Computed values

Compound; Space group; System; Method; Remark; Result; experiment
CdMg3S2Te2; Pm; -; PBEsol; -; "shear sound speed (polycrystalline) 1.964 km s⁻¹; elastic Debye temperature θD 216.7 K"; -
rhombohedral InVO2; R-3m; -; PBEsol+SOC; -; "density of states within about 0.2 eV of the Fermi energy 0.820 states/eV per atom; maximum site-projected spin moment 1.598 μB; magnitude of the largest atomic orbital magnetic moment 0.057 μB"; -
tetragonal Zn2CdMg5O8; P4/mmm; -; MACE-MPA-0 (machine-learned potential); -; "GH 78.80 GPa; E_VRH 200.5 GPa; elastic modulus C11 270.0 GPa; elastic modulus C12 72.79 GPa; elastic modulus C13 103.5 GPa; elastic modulus C33 219.9 GPa"; -
monoclinic Sn2Pb3CdS6; Pm; at 3 GPa; SevenNet-0 (machine-learned potential); -; mean atomic volume 24.2 Å³/atom; -
hexagonal Au2Nb; P6/mmm; -; r2SCAN+rVV10; -; mean atomic volume 17.2 Å³/atom; volume 16.89 Å³/atom (diffraction)
rhombohedral Na6B2AsP3; R3; -; revM06; -; computed direct gap Eg,dir 4.139 eV; -
CaHf2Pt2; I4/mmm; -; PBEsol; -; mean atomic volume 22.2 Å³/atom; -
D03 Fe3Ge; -; -; WC; -; total magnetic moment per atom 1.38 μ_B/atom; saturation moment per atom 1.323 μB (saturation magnetisation)
tetragonal CoZr2; I4/mmm; -; r2SCAN; -; "density of states within about 0.2 eV of the Fermi energy 0.724 states/eV per atom; Fermi-surface average of vF 3.608 10⁵ m/s; spin polarisation in the vicinity of the Fermi level -16.22 %; maximum site-projected spin moment 1.574 μB"; -
monoclinic AgNaO2; C2/c; -; HSE06; -; "mass density 4.411 g/cm^3; mean NN distance 2.084 Å; unit-cell edge length a 6.284 Å; length of lattice vector b 7.284 Å; lattice constant c 5.733 Å; interaxial angle β in the conventional cell 110.8 degrees"; -
Ca2MgNSb; P4/mmm; -; PBEsol; -; "elastic modulus C44 66.30 GPa; VRH Poisson's ratio 0.177; isotropic aggregate VP 6.001 km s⁻¹; shear sound speed (polycrystalline) 3.759 km s⁻¹; elastic Debye temperature θD 452.1 K"; -
monoclinic AgCu7O4; C2/m; -; r2SCAN; -; mean atomic volume 13.7 Å³/atom; -
orthorhombic CaO2; Immm; -0.75% biaxial strain in the (100) plane; DSH; -; computed E_gap 6.37 eV; -
orthorhombic Pd2Ti; Immm; -; r2SCAN; -; "density of states within about 0.2 eV of the Fermi energy 0.484 states/eV per atom; Fermi-surface average of vF 4.115 10⁵ m/s; polarization-averaged intraband plasma energy 4.381 eV; ⟨ρλ⟩ (orientational average) 13.69 10⁻¹⁶ Ω m²"; -
orthorhombic NbTaZr2Ge2; Immm; +3% biaxial strain in the (001) plane; SCAN+rVV10; -; mean atomic volume 19.1 Å³/atom; -
CsKAuP; Ama2; on the lattice of RbKAuP; PBEsol; doubtful; static dielectric constant κ 13.8; -